Computed values

Compound & Space group & System & Method & Mean atomic volume [Å3/atom] & observed \\
\hline
BN & F-43m & -3% uniaxial strain along [110] & DFT (r2SCAN) & 5.8 & unstrained BN (F-43m): volume 5.91 Å³/atom (diffraction) \\
TiTa2C3 & I4/mmm & - & DFT (PBEsol) & 10.6 & - \\
dimagnesium plumbide & Fm-3m & - & DFT-LDA & 25.4 & volume 26.38 Å³/atom (293 K, diffraction) \\
WV2 & Fd-3m & - & DFT (r2SCAN) & 14.1 & - \\
bcc barium metal & - & - & PET-OMAD-S (machine-learned potential) & 58.1 & volume 62.50 Å³/atom (5 K, diffraction) \\
B2AsSb & P-4m2 & +3.6% biaxial strain parallel to (001) & DFT (PBEsol) & 16.4 & - \\
SrGaGeH & P3m1 & +1% biaxial strain parallel to (0001) & DFT (PBEsol) & 18.8 & - \\
ordered Hf0.75Zr0.25C & Pm-3m & - & DFT (PBE) & 12.7 & - \\
gallium(III) nitride & - & pressurized to 12 GPa & PET-MAD-S 1.6 (machine-learned potential) & 10.7 & GaN (P63mc) at ambient pressure: volume 11.52 Å³/atom (diffraction) \\
TiRuNiAl & P4mm & - & MACE-MPA-0 (machine-learned potential) & 13.5 & - \\
Heusler LiPd2Ge & - & uniaxial [001] strain of -3% & DFT (PBE) & 14.1 & - \\
ZrVC2 & P4/mmm & - & DFT (PBE) & 11.2 & - \\
indium metal & Im-3m & - & DFT (PBEsol) & 25.9 & In (I4/mmm): volume 26.14 Å³/atom (diffraction) \\
Mo2GeSi & Fm-3m & - & SevenNet-0 (machine-learned potential) & 14.8 & - \\
CdPbS2 & P-4m2 & - & PET-OMAD-S (machine-learned potential) & 29.5 & - \\
beta-elemental tin & I41/amd & +1% biaxial strain parallel to (001) & PBE+D3(BJ) & 27.5 & unstrained Sn (I41/amd): volume 27.05 Å³/atom (diffraction) \\
ilmenite CdSnO3 & R-3 & - & DFT (PBE) & 13.5 & - \\
rock-salt ScSb & Fm-3m & at 1.5 GPa & MACE-MPA-0 (machine-learned potential) & 25.0 & ScSb (Fm-3m) at ambient pressure: volume 25.05 Å³/atom (diffraction) \\
rock-salt PbTe & Fm-3m & +0.75% biaxial strain in the (001) plane & PET-OMat-S (machine-learned potential) & 36.0 & unstrained PbTe (Fm-3m): volume 33.73 Å³/atom (diffraction) \\
OsO2 & P42/mnm & at 7.5 GPa & DFT (PBE) & 10.5 & OsO2 (P42/mnm) at ambient pressure: volume 10.75 Å³/atom (diffraction) \\
NiCuAl & P3m1 & - & DFT (r2SCAN) & 12.1 & - \\
MoAl2 & P6/mmm & - & DFT (PBE) & 15.2 & - \\
perovskite potassium magnesium trifluoride & - & - & DFT (PBEsol) & 12.7 & volume 12.70 Å³/atom (diffraction) \\
AlCu & P63/mmc & - & PET-OMAD-S (machine-learned potential) & 15.1 & AlCu (C2/m): volume 14.03 Å³/atom (diffraction) \\